Simulation summary

With GGA-PBE, we obtain for orthorhombic TiBi2S6 (Fdd2, orthorhombic) a calculated density of 3.415 g cm⁻³, a mean distance to the closest neighbouring atom of 2.250 angstrom, a cell parameter a of 7.353 angstrom, a cell parameter along the b axis of 16.95 angstrom, a lattice parameter c of 20.55 angstrom and an average distance from the Bi site to its 4 nearest neighbors of 2.935 angstrom.
Calculations on Ni6SiSe2 (I4mm) with PET-OMat-S (machine-learned potential) yield a volume per atom of 13 Å³/atom.
Calculations on orthorhombic LiSi2N3 (Cmc2_1, orthorhombic) with HSEsol yield a calculated bandgap of 6.4 eV. Measurements on LiSi2N3 (Cmc21) find an optical gap of 6.4 eV (the energy of exciton creation, at an unstated temperature, by diffuse reflectance).
Calculations on orthorhombic Pb2SbNbO6 (Amm2, orthorhombic) with GGA-PBEsol yield a calculated lowest direct band-gap energy E_dir of 2.096 eV.
Calculations on AlN (Fm-3m) (-2% biaxial strain in the (111) plane) with GGA-PBEsol yield a strain energy per atom of 15.93 meV per atom and a ⟨σ∥⟩ (tension positive) of -15.83 GPa.
Calculations on orthorhombic Au3TaS2Te2 (Cmm2, orthorhombic) (biaxial ε∥ = -1.6%, (010) plane) with r²SCAN yield a cell parameter a of 8.248 angstrom, a cell parameter along the b axis of 9.010 angstrom, a lattice parameter c of 5.977 angstrom, a calculated density of 8.159 g cm⁻³, a mean distance to the closest neighbouring atom of 2.485 angstrom and a shortest Te–X distance (X in the first shell) of 2.670 angstrom.
With r²SCAN, we obtain for cubic BaTiO3 (Pm-3m) a volume per atom of 13 Å³/atom. When it is measured, the volume is 12.87 Å³/atom (diffraction).
With rSCAN, we obtain for monoclinic NiAl5 (C2/m, monoclinic) (biaxial ε∥ = +1.5%, (001) plane) a calculated bandgap of 0.0 eV.
Calculations on orthorhombic AgRu (Ama2, orthorhombic) with PW91 yield a density of states within about 0.4 eV of the Fermi energy of 1.111 states/eV per atom.
Calculations on NbTi3C2Si2 (Pmm2) (+0.5% biaxial strain in the (010) plane) with GGA-PBEsol yield a volume per atom of 14 Å³/atom.
With GGA-PBE, we obtain for trigonal AlBN2 (P3m1, trigonal) (biaxial ε∥ = -3.6%, (0001) plane) a lowest zone-center optical phonon frequency (negative if imaginary) of 300.9 cm^-1 and an average electronic part of the relative permittivity of 4.942.
Calculations on BaSrZr2O6 (P4/mmm) (-2% biaxial strain in the (001) plane) with rigid-ion Morse (force field) yield a strain energy per atom of 17.20 meV per atom and a ⟨σ∥⟩ (tension positive) of -9.977 GPa.